Computed values

[PET-OMAD-S (machine-learned potential)] TaHf4C2N3 [R-3m], (0001) in-plane biaxial strain of +2.4%: E_strained − E_unstrained = 18.31 meV atom⁻¹, avg. in-plane stress (+ = tension) = 10.30 GPa
[PET-OMat-S (machine-learned potential)] Li2Sn2C3 [R3m], at 6 GPa: mean atomic volume = 13.5 Å3/atom
[LDA] SiGe5N8 [Pm], (001) in-plane biaxial strain of -0.75%: electron effective mass = 0.32 m_e
[LDA] rutile hafnium(IV) oxide: static relative permittivity = 25.1 [experiment: HfO2 (phase not stated): static permittivity = 25 (bulk value)]
[MACE-MPA-0 (machine-learned potential)] Fe6CoNi5 [P4/mmm] (remark: without LO-TO splitting): ω_max(Γ) = 245 cm⁻¹
[revTPSS] Nb2MoVS8 [Pm] (remark: doubtful: it includes the strain energy of another functional's geometry): enthalpy of formation = -0.71 eV/atom
[WC] GeSi3C6 [R3m], at 1.5 GPa (remark: doubtful): density of states N(E) averaged over approximately EF ± 0.2 eV = 0.175 states/eV per atom
[GW (G0W0 from PBE)] 1T-hafnium(IV) sulfide [P-3m1], (0001) biaxial strain, ε∥ = -1.5%, ε⊥ = 0: calculated VBM–CBM gap = 1.64 eV [experiment: unstrained HfS2 (CdI2-type layered hexagonal, P-3m1): band gap = 2.01 eV (single crystal, 300 K, optical absorption)]
[PBE+D3(BJ)] palladium disulfide [Pbca], (010) in-plane biaxial strain of -0.8%: largest Pd–ligand distance in the first coordination shell = 2.338 Å, strain along the (010) plane normal = 0.255 %
[PBEsol] KLiBi2O6 [R32], -2% uniaxial strain along [1-100]: mean atomic volume = 13.5 Å3/atom
[PBEsol] hafnium disilicide [Immm]: polycrystalline longitudinal sound velocity = 5.483 km s⁻¹, transverse acoustic velocity vT in polycrystalline form = 3.099 km s⁻¹, Debye temperature (elastic) = 410.1 K
[PBEsol] Rh2CdSn [Fm-3m]: calculated VBM–CBM gap = 0.00 eV
[MACE-MPA-0 (machine-learned potential)] tetragonal tungsten silicide, (001) in-plane biaxial strain of -0.8%: min. optical phonon freq. at Γ (imag. as negative) = 252.4 cm⁻¹
[HSE06@PBE] Cd2ZnCl6 [C2/m], (010) biaxial strain, ε∥ = +1.6%, ε⊥ = 0: calculated VBM–CBM gap = 4.87 eV
[GW (G0W0 from PBE)] B1 barium monoselenide: calculated direct gap Eg,dir = 3.462 eV [experiment: smallest direct gap = 3.66 eV (NaCl type, single crystal, 2 K, direct gap at X point)]
[PBE] Ta3Mo3N4 [P4mm], -0.5% strain applied along the [110] axis: mean atomic volume = 11.7 Å3/atom
[PBEsol] Ag3CdNiSe4 [P-43m], (001)-layered antiferromagnetic order: net magnetization = 0.00 Bohr magnetons per atom
[LDA+U] Bi2FeAlO6 [R-3], (0001) in-plane biaxial strain of +2%: mean atomic volume = 11.5 Å3/atom
[PBE] W7Mo [C2/m], (001) in-plane biaxial strain of +1.5%: density of states N(E) averaged over approximately EF ± 0.2 eV = 0.500 states/eV per atom, E_strained − E_unstrained = 10.98 meV atom⁻¹, avg. in-plane stress (+ = tension) = 7.423 GPa
[SevenNet-l3i5 (machine-learned potential)] Mo2Ag2Cu [I4mm]: mean atomic volume = 15.4 Å3/atom
[SevenNet-l3i5 (machine-learned potential)] Sr2ZrRuO6 [P4/mmm] (remark: without LO-TO splitting): ω_max(Γ) = 820 cm⁻¹
[rSCAN] Pt3HgO6 [Cmmm]: enthalpy of formation = -0.66 eV/atom
[PBE] Co4Ni3Cu [Pmmm], at p = 2 GPa: mean atomic volume = 10.9 Å3/atom
[PBEsol] PtNiAgCu5 [Pmm2]: density of states N(E) averaged over approximately EF ± 0.2 eV = 0.478 states/eV per atom